{"formula": "SnSiO4", "sg": "P21", "case": "+2.4% uniaxial strain along [100]", "xc": "rigid-ion Morse (force field)", "remark": "doubtful: it relaxed to a cell whose proportions differ from the given one's by over 8%", "average volume per atom [A^3/atom]": 15}
{"formula": "zinc-blende InAs", "sg": "F-43m", "case": "+1% uniaxial strain along [111]", "xc": "PET-MAD-S 1.6+D3(BJ) (machine-learned potential)", "average volume per atom [A^3/atom]": 28, "experiment": "unstrained InAs (F-43m): volume = 27.79 Å³/atom (diffraction)"}
{"formula": "tetragonal PtCuAl₂", "sg": "P4/mmm", "xc": "DFT-LDA", "average volume per atom [A^3/atom]": 13}
{"formula": "Hf3Zr2O10", "sg": "I4/mmm", "case": "+3% biaxial strain in the (001) plane", "xc": "MACE-MPA-0 (machine-learned potential)", "average volume per atom [A^3/atom]": 12}
{"formula": "TeMoO6", "sg": "P4/mmm", "xc": "PET-OMAD-S (machine-learned potential)", "average volume per atom [A^3/atom]": 14}
{"formula": "HfTa2C3", "sg": "C2/m", "case": "+1.5% uniaxial strain along [010]", "xc": "PET-OMat-S (machine-learned potential)", "average volume per atom [A^3/atom]": 12}
{"formula": "LaRh3B", "sg": "Pm-3m", "case": "+0.75% uniaxial strain along [001]", "xc": "MACE-MPA-0 (machine-learned potential)", "average volume per atom [A^3/atom]": 16, "experiment": "unstrained LaRh3B (Pm-3m): volume = 15.27 Å³/atom (diffraction)"}
{"formula": "hexagonal Co₂MoVP₄", "sg": "P6̄m2", "xc": "DFT (PBEsol)", "average volume per atom [A^3/atom]": 13}
{"formula": "TiO₂ (anatase)", "case": "uniaxial strain ε = -2.25% along [001]", "xc": "rev-vdW-DF2", "average volume per atom [A^3/atom]": 11, "experiment": "unstrained TiO2 (I41/amd): volume = 11.35 Å³/atom (298 K, diffraction)"}
{"formula": "monoclinic ZrTa₂Nb₃N₆", "sg": "Cm", "case": "uniaxial strain ε = -0.75% along [001]", "xc": "DFT (PBEsol)", "average volume per atom [A^3/atom]": 11}
{"formula": "orthorhombic PbAs₂S₄", "sg": "Pnma", "case": "pressure: 2 GPa", "xc": "DFT (PBE)", "average volume per atom [A^3/atom]": 22, "experiment": "PbAs2S4 (Pnma) at ambient pressure: volume = 23.16 Å³/atom (diffraction)"}
{"formula": "hexagonal SnZnSSe", "sg": "P6̄m2", "case": "pressure: 1 GPa", "xc": "rev-vdW-DF2", "average volume per atom [A^3/atom]": 28}